Calculated properties

## MgHgZn2Te4 (Amm2)
DFT (r2SCAN) results
atomic volume: 31.5 Å³ per atom

## BiLi$_{9}$Sb$_{2}$ (Immm), (001) in-plane biaxial strain of +1.5%, no out-of-plane cell relaxation
evGW@r2SCAN results
remark: doubtful: the k-mesh, or the interpolation on it, may be too coarse
calculated band gap: 1.11 eV

## Al$_{6}$Pd (P4/mmm)
WC results
calculated band gap: 0.00 eV

## Mo8Cr (I4/mmm), +2% biaxial strain in the (001) plane
DFT (r2SCAN) results
atomic volume: 15.6 Å³ per atom

## Fe2InTaO6 (R3)
PET-OMat-S (machine-learned potential) results
remark: without LO-TO splitting
ω$_{max}$(Γ): 721 cm-1

## TiPbGe$_{2}$O$_{7}$ (C2)
DFT (PBEsol) results
calculated min. direct gap: 2.330 eV

## AuGaSTe (P3m1)
rev-vdW-DF2 results
atomic volume: 26.0 Å³ per atom

## CsHI$_{2}$ (I4/mcm), -0.5% strain applied along the [100] axis
hybrid DFT (HSE06) results
calculated band gap: 4.78 eV

## As$_{2}$O$_{5}$ (P6$_{3}$/mmc)
PET-MAD-S 1.6+D3(BJ) (machine-learned potential) results
atomic volume: 16.8 Å³ per atom
expt.: As2O5 (P212121): volume 12.07 Å³/atom (diffraction)

## PdPt$_{2}$RhSc$_{4}$ (R$\bar{3}$m)
MACE-MPA-0 (machine-learned potential) results
enthalpy of formation: -1.11 eV per atom

## AgRuF$_{6}$ (P$\bar{3}$1c)
hybrid DFT (HSE06) results
highest spin moment of any atom: 1.899 μ_B

## Ag$_{4}$ScCa$_{2}$Ge$_{3}$ (P$\bar{4}$m2)
AM05 results
calculated band gap: 0.00 eV